RPBE predicts that 2 ML of pseudomorphic Ni on Ru(0001) (remark: the added element's arrangement is assumed) has an electron work function of 4.61 eV.

r2SCAN+rVV10 on rescaled PBEsol geometries predicts that the (113) face of titanium nitride in Fm-3m (unreconstructed, vicinal to Ti-terminated (111), lowest-energy step-edge termination (PBEsol, midway chemical potentials), least-coordinated atom N with 3 neighbours, 1.3 excess N atoms per period relative to bulk and terraces) (remark: not checked against measurements) has an electron work function of 4.51 eV. In experiments on TiN (Fm-3m), the work function is 3.74 eV (approximate value).

PBEsol predicts that the (433) face of tungsten in Im-3m (vicinal to (211), no surface reconstruction) (remark: not checked against measurements) has an electron work function of 4.19 eV. As measured, the (433) surface of W (Im-3m) has a work function of 4.2 eV ((433) face).

PBEsol predicts that the (5 3 -1) facet of iridium in Fm-3m (vicinal to (110), no surface reconstruction) (remark: not checked against measurements) has an electron work function of 5.13 eV.

r2SCAN gives decohesion at a (100) layer of zirconium atoms substituting for molybdenum in molybdenum in Im-3m (2.52 Zr atoms/nm² (1 per 4 primitive surface cells), charge-neutral supercell, cleaved between atomic layers 1.58 Å apart, Zr on the relaxed cleavage surface) (remark: r2SCAN probably overstates the clean faces' magnetism) an electron work function (of the face with Zr) of 3.72 eV.

RPBE predicts that 2 ML of pseudomorphic Cu on Pt(111) (remark: the added element's arrangement is assumed) has an electron work function of 4.22 eV.

r2SCAN+rVV10 on rescaled PBEsol geometries gives the (3 3 -2) facet of molybdenum disilicide (C11b structure, stepped surface near (110), unreconstructed, energetically favoured step termination (PBEsol, midpoint chemical potentials), edge atom of lowest coordination Si (5 neighbours), 1 more Si atom per period than stoichiometric) (remark: not checked against measurements) an electron work function of 4.30 eV.

r2SCAN gives the (01-12) face of magnesium in P63/mmc (3.17 × 15.06 Å² cell, 16.9 Å slab cleaved along a stepped path) an electron work function of 3.74 eV. In the lab, Mg (hcp, P63/mmc) shows a work function of 3.66 eV.

r2SCAN gives the (011) face of platinum silicide in Pnma (MnP structure type, b < a < c setting, 15.4 Å thick slab, 1×1 relaxation cell, cut across an interplanar spacing of 1.03 Å, both faces Si-terminated) (remark: in r2SCAN the structure is unstable, or nearly so, even before it's strained) an electron work function of 4.99 eV. In the lab, PtSi (Pnma) shows a work function of 5.4 eV (300 K).

RPBE on rescaled PBEsol geometries predicts that the (3 3 -1) surface of Rh in Fm-3m (unreconstructed, vicinal to (110)) (remark: not checked against measurements) has an electron work function of 4.56 eV.

r2SCAN predicts that cleavage fracture along a (100) sheet of B_i defects in copper in Fm-3m (3.92 B atoms/nm² (1 per 4 primitive surface cells), charge-neutral supercell, cleaved between atomic layers 1.79 Å apart, B on the relaxed cleavage surface) has an electron work function (of the face with B) of 5.12 eV.

r2SCAN predicts that the (211) face of niobium in Im-3m (2.86 × 9.34 Å² cell, 16.2 Å slab cleaved along a stepped path) (remark: r2SCAN probably overstates the clean faces' magnetism) has an electron work function of 4.11 eV. Experiment gives it a work function of 4.45 eV ((211) face).

PBEsol gives the (597) face of cobalt disilicide (fluorite-type, no reconstruction, stoichiometric stepped surface with (111) terraces ending in a full Si-Co-Si layer, edge termination ranked second in stability by PBEsol at the midpoint of the chemical potential range, minimum coordination number 5 (on Si)) (remark: not checked against measurements) an electron work function of 4.95 eV.

PBEsol predicts that cleavage fracture along a (0001) sheet of He_i defects in cobalt in P63/mmc (4.78 He atoms/nm² (1 per 4 primitive surface cells), charge-neutral supercell, cleaved between atomic layers 1.98 Å apart, He on the relaxed cleavage surface) has an electron work function (of the face with He) of 5.13 eV.

LDA on rescaled PBEsol geometries predicts that the (4 3 -1) surface of WSi2 (C11b structure, unreconstructed, vicinal to (110), second lowest-energy edge termination in PBEsol at midway chemical potentials, whose least coordinated atom is Si with 5 neighbours, with 1 more Si atom per period than the crystal and its terraces would have) (remark: not checked against measurements) has an electron work function of 4.82 eV.

PBEsol predicts that the (001) face of iron palladium in P4/mmm (L1₀, 18.6 Å slab relaxed in a 1×1 surface cell, cleaved between planes 1.86 Å apart, Fe-terminated on one face and Pd-terminated on the other) has an electron work function (on the side cut with Fe outermost) of 4.53 eV and an electron work function (on the side cut with Pd outermost) of 4.84 eV.

r2SCAN predicts that the (100) surface of NiGa in Pm-3m (17.3 Å slab, relaxed in the 1×1 cell, cut between atomic planes 1.44 Å apart, with Ga outermost on one side and Ni on the other) (remark: r2SCAN probably overstates the clean faces' magnetism) has an electron work function (on the side cut with Ga outermost) of 4.40 eV and an electron work function (on the side cut with Ni outermost) of 4.68 eV.